{"formula": "CsThS2F", "sg": "P21/m", "xc": "r2SCAN+rVV10 shifted to the HSE06 gap", "long-wavelength refractive index": 1.98, "ε∞": 3.94, "n(589 nm)": 2.06, "static electronic birefringence": 0.233, "birefringence at a wavelength of 589 nm": 0.277, "reciprocal dispersive power": 18}
{"formula": "ZnCrO3", "sg": "C2/c", "xc": "r2SCAN+U shifted to the HSE06 gap", "long-wavelength refractive index": 2.41, "ε∞": 5.83, "n(589 nm)": 3.31, "static electronic birefringence": 0.386, "birefringence at a wavelength of 589 nm": 1.319, "direct absorption onset at α = 1 μm⁻¹ [eV]": 1.79}
{"formula": "tetragonal indium vanadate", "sg": "#141", "xc": "r2SCAN shifted to the HSE06 gap", "long-wavelength refractive index": 2.12, "ε∞": 4.48, "n(589 nm)": 2.18, "static electronic birefringence": 0.146, "birefringence at a wavelength of 589 nm": 0.159, "reciprocal dispersive power": 24}
{"formula": "Ag6W3O8(TeO3)4", "sg": "C2/c", "xc": "r2SCAN shifted to the HSE06 gap", "long-wavelength refractive index": 2.16, "ε∞": 4.68, "n(589 nm)": 2.24, "static electronic birefringence": 0.067, "birefringence at a wavelength of 589 nm": 0.076, "reciprocal dispersive power": 21}
{"formula": "PbAl4O7", "sg": "Pmn21", "xc": "r2SCAN shifted to the HSE06 gap", "long-wavelength refractive index": 1.73, "ε∞": 2.99, "n(589 nm)": 1.76, "static electronic birefringence": 0.017, "birefringence at a wavelength of 589 nm": 0.018, "reciprocal dispersive power": 39}
{"formula": "orthorhombic CsYMnSe3", "sg": "#63", "xc": "r2SCAN+rVV10 shifted to the HSE06 gap", "long-wavelength refractive index": 2.26, "ε∞": 5.10, "n(589 nm)": 2.40, "static electronic birefringence": 0.168, "birefringence at a wavelength of 589 nm": 0.241, "reciprocal dispersive power": 11}
{"formula": "rhombohedral KNa2SbCl6", "sg": "#146", "xc": "r2SCAN+rVV10 shifted to the HSE06 gap", "long-wavelength refractive index": 1.81, "ε∞": 3.28, "n(589 nm)": 1.87, "static electronic birefringence": 0.020, "birefringence at a wavelength of 589 nm": 0.024, "reciprocal dispersive power": 19}
{"formula": "trigonal C8H2I3NO4Pb", "sg": "#144", "xc": "r2SCAN+rVV10 shifted to the HSE06 gap", "long-wavelength refractive index": 2.05, "ε∞": 4.21, "n(589 nm)": 2.13, "static electronic birefringence": 0.309, "birefringence at a wavelength of 589 nm": 0.361, "reciprocal dispersive power": 18}
{"formula": "orthorhombic K2CaCdP2", "sg": "#72", "xc": "r2SCAN+rVV10 shifted to the HSE06 gap", "long-wavelength refractive index": 2.54, "ε∞": 6.44, "n(589 nm)": 3.00, "static electronic birefringence": 0.162, "birefringence at a wavelength of 589 nm": 0.347, "direct absorption onset at α = 1 μm⁻¹ [eV]": 2.14}
{"formula": "tetragonal strontium lanthanum gallate", "sg": "#107", "lab value": "SrLaGaO4 (tetragonal, I4/mmm): electronic permittivity 4.54 (along a, infrared reflectance); SrLaGaO4 (alloy, I4/mmm): refractive index 2.053 (along c, ellipsometry at 488 nm)", "xc": "r2SCAN shifted to the HSE06 gap", "long-wavelength refractive index": 1.98, "ε∞": 3.91, "n(589 nm)": 2.01, "static electronic birefringence": 0.038, "birefringence at a wavelength of 589 nm": 0.039, "reciprocal dispersive power": 42}
{"formula": "RbPt2O3", "sg": "R-3m", "xc": "r2SCAN shifted to the HSE06 gap + SOC", "long-wavelength refractive index": 2.27, "ε∞": 5.16, "n(589 nm)": 2.45, "static electronic birefringence": 0.444, "birefringence at a wavelength of 589 nm": 0.611, "direct absorption onset at α = 1 μm⁻¹ [eV]": 2.36}
{"formula": "orthorhombic Ba3Cu3Sc3InO12", "sg": "#23", "xc": "r2SCAN shifted to the HSE06 gap", "long-wavelength refractive index": 2.02, "ε∞": 4.10, "n(589 nm)": 2.08, "static electronic birefringence": 0.007, "birefringence at a wavelength of 589 nm": 0.004, "reciprocal dispersive power": 25}
{"formula": "Mg6Ge2Si", "sg": "Immm", "xc": "r2SCAN shifted to the HSE06 gap", "long-wavelength refractive index": 3.61, "ε∞": 13.1, "n(589 nm)": 4.74, "static electronic birefringence": 0.002, "birefringence at a wavelength of 589 nm": 0.015, "direct absorption onset at α = 1 μm⁻¹ [eV]": 2.08}
{"formula": "tetragonal KNa2CoO4", "sg": "#121", "xc": "r2SCAN+U shifted to the HSE06 gap", "long-wavelength refractive index": 1.97, "ε∞": 3.89, "n(589 nm)": 2.23, "static electronic birefringence": 0.233, "birefringence at a wavelength of 589 nm": 0.385, "direct absorption onset at α = 1 μm⁻¹ [eV]": 2.36}
{"formula": "Hg2TcO2F4", "sg": "C2/m", "xc": "r2SCAN+rVV10 shifted to the HSE06 gap", "long-wavelength refractive index": 2.28, "ε∞": 5.21, "n(589 nm)": 2.48, "static electronic birefringence": 0.907, "birefringence at a wavelength of 589 nm": 1.126, "direct absorption onset at α = 1 μm⁻¹ [eV]": 2.41}
{"formula": "orthorhombic BiCuSCl2", "sg": "#63", "xc": "r2SCAN shifted to the HSE06 gap", "long-wavelength refractive index": 2.64, "ε∞": 6.99, "n(589 nm)": 2.98, "static electronic birefringence": 0.168, "birefringence at a wavelength of 589 nm": 0.347, "direct absorption onset at α = 1 μm⁻¹ [eV]": 2.10}
{"formula": "Pr4N2Se3", "sg": "C2/c", "xc": "r2SCAN shifted to the HSE06 gap", "long-wavelength refractive index": 2.62, "ε∞": 6.84, "n(589 nm)": 2.84, "static electronic birefringence": 0.059, "birefringence at a wavelength of 589 nm": 0.092, "direct absorption onset at α = 1 μm⁻¹ [eV]": 2.39}
{"formula": "triclinic BaLaMnNbO6", "sg": "#1", "xc": "r2SCAN+U shifted to the HSE06 gap", "long-wavelength refractive index": 2.15, "ε∞": 4.64, "n(589 nm)": 2.22, "static electronic birefringence": 0.020, "birefringence at a wavelength of 589 nm": 0.018, "reciprocal dispersive power": 23}
{"formula": "LiAgP2", "sg": "Cc", "xc": "r2SCAN shifted to the HSE06 gap", "long-wavelength refractive index": 3.62, "ε∞": 13.1, "n(589 nm)": 4.19, "static electronic birefringence": 0.438, "birefringence at a wavelength of 589 nm": 0.449, "direct absorption onset at α = 1 μm⁻¹ [eV]": 1.10}
{"formula": "tetragonal CsTlRuO4", "sg": "#82", "xc": "r2SCAN+rVV10 shifted to the HSE06 gap", "long-wavelength refractive index": 1.90, "ε∞": 3.60, "n(589 nm)": 2.10, "static electronic birefringence": 0.034, "birefringence at a wavelength of 589 nm": 0.015, "direct absorption onset at α = 1 μm⁻¹ [eV]": 2.30}
{"formula": "monoclinic C11H12N2O2", "sg": "#4", "xc": "r2SCAN+rVV10 shifted to the HSE06 gap", "long-wavelength refractive index": 1.74, "ε∞": 3.02, "n(589 nm)": 1.78, "static electronic birefringence": 0.295, "birefringence at a wavelength of 589 nm": 0.341, "reciprocal dispersive power": 25}
{"formula": "LiZrIrGe", "sg": "F-43m", "xc": "r2SCAN shifted to the HSE06 gap", "long-wavelength refractive index": 3.83, "ε∞": 14.7, "n(589 nm)": 4.43, "direct absorption onset at α = 1 μm⁻¹ [eV]": 2.72, "theoretical energy difference ΔE (absorption onset minus band gap) [eV]": 0.45, "direct absorption onset at α = 10 μm⁻¹ [eV]": 2.82}
{"formula": "orthorhombic bismuth dioxide", "sg": "#26", "xc": "r2SCAN shifted to the HSE06 gap", "long-wavelength refractive index": 2.31, "ε∞": 5.32, "n(589 nm)": 2.84, "static electronic birefringence": 0.096, "birefringence at a wavelength of 589 nm": 0.409, "direct absorption onset at α = 1 μm⁻¹ [eV]": 2.08}
{"formula": "trigonal CaAgCrF6", "sg": "#163", "xc": "r2SCAN+U shifted to the HSE06 gap", "long-wavelength refractive index": 1.53, "ε∞": 2.35, "n(589 nm)": 1.55, "static electronic birefringence": 0.028, "birefringence at a wavelength of 589 nm": 0.029, "reciprocal dispersive power": 54}
{"formula": "Cu2TcBr6", "sg": "R-3", "xc": "r2SCAN+rVV10 shifted to the HSE06 gap", "long-wavelength refractive index": 2.62, "ε∞": 6.86, "n(589 nm)": 2.78, "static electronic birefringence": 0.373, "birefringence at a wavelength of 589 nm": 0.968, "direct absorption onset at α = 1 μm⁻¹ [eV]": 1.71}
{"formula": "tetragonal Er2Ti2O5S2", "sg": "#139", "xc": "r2SCAN shifted to the HSE06 gap", "long-wavelength refractive index": 2.38, "ε∞": 5.69, "n(589 nm)": 2.51, "static electronic birefringence": 0.053, "birefringence at a wavelength of 589 nm": 0.076, "direct absorption onset at α = 1 μm⁻¹ [eV]": 2.74}
{"formula": "orthorhombic Sr2PbS3", "sg": "#71", "xc": "r2SCAN+rVV10 shifted to the HSE06 gap", "long-wavelength refractive index": 2.49, "ε∞": 6.21, "n(589 nm)": 2.72, "static electronic birefringence": 0.209, "birefringence at a wavelength of 589 nm": 0.420, "reciprocal dispersive power": 6.9}
{"formula": "rhombohedral K2TlGa3F12", "sg": "#166", "xc": "r2SCAN shifted to the HSE06 gap", "long-wavelength refractive index": 1.50, "ε∞": 2.24, "n(589 nm)": 1.51, "static electronic birefringence": 0.020, "birefringence at a wavelength of 589 nm": 0.022, "reciprocal dispersive power": 55}
{"formula": "trigonal Rb2GdInO4", "sg": "#164", "xc": "r2SCAN shifted to the HSE06 gap", "long-wavelength refractive index": 1.89, "ε∞": 3.59, "n(589 nm)": 1.93, "static electronic birefringence": 0.078, "birefringence at a wavelength of 589 nm": 0.084, "reciprocal dispersive power": 31}
{"formula": "orthorhombic UMoO5", "sg": "#54", "xc": "r2SCAN+U shifted to the HSE06 gap", "long-wavelength refractive index": 2.34, "ε∞": 5.46, "n(589 nm)": 2.66, "static electronic birefringence": 0.079, "birefringence at a wavelength of 589 nm": 0.270, "direct absorption onset at α = 1 μm⁻¹ [eV]": 2.15}
{"formula": "triclinic C15H10Cl2O2", "sg": "#2", "xc": "r2SCAN+rVV10 shifted to the HSE06 gap", "long-wavelength refractive index": 1.94, "ε∞": 3.78, "n(589 nm)": 2.13, "static electronic birefringence": 0.766, "birefringence at a wavelength of 589 nm": 1.094, "direct absorption onset at α = 1 μm⁻¹ [eV]": 2.58}
{"formula": "orthorhombic Ca2ZnAsP", "sg": "#36", "xc": "r2SCAN shifted to the HSE06 gap", "long-wavelength refractive index": 2.95, "ε∞": 8.69, "n(589 nm)": 3.48, "static electronic birefringence": 0.030, "birefringence at a wavelength of 589 nm": 0.114, "direct absorption onset at α = 1 μm⁻¹ [eV]": 1.93}